ZnAlPSe (space group Pmn2$_1$), temperature: 300 / r²SCAN+rVV10 / lattice thermal conductivity along c at 300 K by the Boltzmann equation in r2SCAN: 15.43 W/(m K)
Mg2HgZn2Se5 (space group Cmc21), temperature: 300 / r²SCAN+rVV10 / lattice thermal conductivity along c at 300 K by the Boltzmann equation in r2SCAN: 2.68 W/(m K)
CuMgInTe3 (space group I-42d), temperature: 300 / r²SCAN+rVV10 / lattice thermal conductivity along c at 300 K by the Boltzmann equation in r2SCAN: 4.92 W/(m K)
Cu$_2$HgSiTe$_2$Se$_2$ (space group Fmm2), temperature: 300 / r²SCAN+rVV10 / lattice thermal conductivity along c at 300 K by the Boltzmann equation in r2SCAN: 0.67 W/(m K)
Mg$_2$ZnS$_3$ (space group Cmc2$_1$), temperature: 300, grain: 20 / r²SCAN / lattice thermal conductivity along c at 300 K by the Boltzmann equation in r2SCAN: 16.20 W/(m K)
Sr$_2$GaSbO$_6$ (space group R$\bar{3}$), temperature: 300 / r²SCAN / lattice thermal conductivity along c at 300 K by the Boltzmann equation in r2SCAN: 2.98 W/(m K)
Ca$_2$PbSnTe$_4$ (space group R$\bar{3}$m), temperature: 300 / r²SCAN+rVV10 / lattice thermal conductivity along c at 300 K by the Boltzmann equation in r2SCAN: 1.52 W/(m K)
Ba$_4$In$_2$Te$_2$Se$_5$ (space group Imm2), temperature: 300 / r²SCAN / lattice thermal conductivity along c at 300 K by the Boltzmann equation in r2SCAN: 0.65 W/(m K)
hafnium(IV) silicate (HfSiO$_4$) (space group I4$_1$/amd), temperature: 300, grain: 1 / r²SCAN / lattice thermal conductivity along c at 300 K by the Boltzmann equation in r2SCAN: 22.16 W/(m K) [experiment: thermal conductivity = 11 W/(m K) (polycrystal, 295 K)]
BiScS$_3$ (space group Pnma), temperature: 300 / r²SCAN+rVV10 / lattice thermal conductivity along c at 300 K by the Boltzmann equation in r2SCAN: 1.26 W/(m K)
BaAu$_2$GeSe$_4$ (space group C222$_1$), temperature: 300 / r²SCAN+rVV10 / lattice thermal conductivity along c at 300 K by the Boltzmann equation in r2SCAN: 0.62 W/(m K)
ZrSnO$_4$ (space group P2/c), temperature: 300 / r²SCAN / lattice thermal conductivity along c at 300 K by the Boltzmann equation in r2SCAN: 13.26 W/(m K)
Ti(CO3)2 (space group Pa-3), temperature: 300 / r²SCAN / lattice thermal conductivity along c at 300 K by the Boltzmann equation in r2SCAN: 1.32 W/(m K)
Sn3Te4 (space group R-3m) / r²SCAN+rVV10 (remark: without scattering by electrons; metallic, and in good metals electrons carry most of the heat; the lattice part leaves out scattering by electrons, so may be too high) / lattice thermal conductivity along c at 300 K by the Boltzmann equation in r2SCAN: 0.50 W/(m K) / lattice thermal conductivity in r2SCAN with dispersion forces at 300 K in the best direction: 2.2 W/(m K)
Ga3BO6 (space group Pnma), temperature: 300 / r²SCAN / lattice thermal conductivity along c at 300 K by the Boltzmann equation in r2SCAN: 6.12 W/(m K)
defect chalcopyrite zinc indium telluride / r²SCAN / lattice thermal conductivity along c at 300 K by the Boltzmann equation in r2SCAN: 3.66 W/(m K) [experiment: thermal conductivity = 2.1 W/(m K) (300 K)]
Ga$_2$GeO$_5$ (space group P$\bar{1}$), temperature: 300 / r²SCAN / lattice thermal conductivity along c at 300 K by the Boltzmann equation in r2SCAN: 10.58 W/(m K)
Mg2Si2AsP3 (space group C2), temperature: 300 / r²SCAN / lattice thermal conductivity along c at 300 K by the Boltzmann equation in r2SCAN: 20.40 W/(m K)
Zn$_2$HfO$_4$ (space group P4$_1$22), temperature: 300 / r²SCAN / lattice thermal conductivity along c at 300 K by the Boltzmann equation in r2SCAN: 4.34 W/(m K)
La$_3$ScO$_6$ (space group Ia$\bar{3}$), temperature: 300, grain: 20 / r²SCAN / lattice thermal conductivity along c at 300 K by the Boltzmann equation in r2SCAN: 2.62 W/(m K)
AgInSiTe$_4$ (space group I$\bar{4}$), temperature: 300 / r²SCAN+rVV10 / lattice thermal conductivity along c at 300 K by the Boltzmann equation in r2SCAN: 2.24 W/(m K)
Mg$_2$CdTe$_3$ (space group Imm2), temperature: 300 / r²SCAN+rVV10 / lattice thermal conductivity along c at 300 K by the Boltzmann equation in r2SCAN: 5.03 W/(m K)
Ag$_2$BeSnS$_4$ (space group I$\bar{4}$), temperature: 300, grain: 20 / r²SCAN / lattice thermal conductivity along c at 300 K by the Boltzmann equation in r2SCAN: 0.77 W/(m K)
ordered CdTe$_{0.2}$S$_{0.8}$ (space group I$\bar{4}$m2) / r²SCAN / lattice thermal conductivity along c at 300 K by the Boltzmann equation in r2SCAN: 3.09 W/(m K)